Formula, Symmetry, Method, Calculated band gap [eV], measured
SnSeS, Pnma, HSE06 hybrid DFT, 0.87, "SnSeS (alloy, P-3m1): band gap 1.59 eV (nanostructure, diffuse reflectance)"
Sr3BO3P, P6_3/mmc, HSE06 hybrid DFT, 2.91, -
CaRb2F4, I4/mmm, HSE06 hybrid DFT, 8.06, -
Ca2Li3PN4, P2_1/m, DD-RSH-CAM, 4.33, -
InGa3O6, P-1, r²SCANh, 3.55, (In0.25Ga0.75)2O3 (alloy): band gap 4.55 eV (film)
V8Bi7PbO32, P1, HSE06 hybrid DFT, 2.01, -
Al18Zn5O32, Cmm2, HSE06 hybrid DFT, 5.73, -
Zn8Ga4TaSb3N16, P1, HSEsol, 2.46, -